r²SCAN+rVV10 predicts that MoHfS2Te2 (P3m1) has a formation energy of -0.86 eV per atom.

r2SCAN gives In8Rh4Pd2SrBa (P2/m) a formation energy of -0.51 eV per atom.

PBEsol gives CaBaPCl (R3m) a formation energy of -1.68 eV per atom.

PBEsol gives Al2Cr3ZrC2 (P3m1) a formation energy of -0.26 eV per atom.

BEEF-vdW predicts that Y5LaAs6 (C2/m) (remark: doubtful: it includes the strain energy of another functional's geometry) has a formation energy of -1.53 eV per atom.

MACE-MPA-0 (machine-learned potential) predicts that TiAu2Ag6 (C2/m) has a formation energy of -0.05 eV per atom.

When LuPO4 (I41/amd) is measured, the formation enthalpy is -1956 kJ/mol (powder, 298.15 K, oxide-melt solution calorimetry). r2SCAN gives LuPO4 (P4/nbm) a formation energy of -3.16 eV per atom.

r2SCAN gives AgGe2Te3 (C2/c) a formation energy of -0.02 eV per atom.

PET-OMat-S (machine-learned potential) gives AgCu2Sn3S8 (R-3m) a formation energy of -0.31 eV per atom.

r²SCAN+D3(BJ) predicts that C16H22Br6F2N2Sn (P-1) (remark: doubtful: the cell isn't fully relaxed) has a formation energy of -0.38 eV per atom.

LDA gives Ag2Ir2Ca3SrN2 (Pmna) (remark: doubtful: it includes the strain energy of another functional's geometry) a formation energy of -0.76 eV per atom.

PBEsol gives Zn2Au2LaMg (C2/m) (remark: doubtful: it relaxed to a cell whose proportions differ from the given one's by over 8%) a formation energy of -0.55 eV per atom.

LDA predicts that RuHfCl6 (P-31m) has a formation energy of -1.51 eV per atom.

SevenNet-0 (machine-learned potential) gives Zn2SiS4 (I-42d) a formation energy of -0.65 eV per atom.

HSE06 predicts that SnZnY (P63/mmc) (remark: doubtful: it includes the strain energy of another functional's geometry) has a formation energy of -0.70 eV per atom.

HSE06+D3(BJ) predicts that Sn2ZrSe3S3 (R3) (remark: doubtful: it includes the strain energy of another functional's geometry) has a formation energy of -0.83 eV per atom.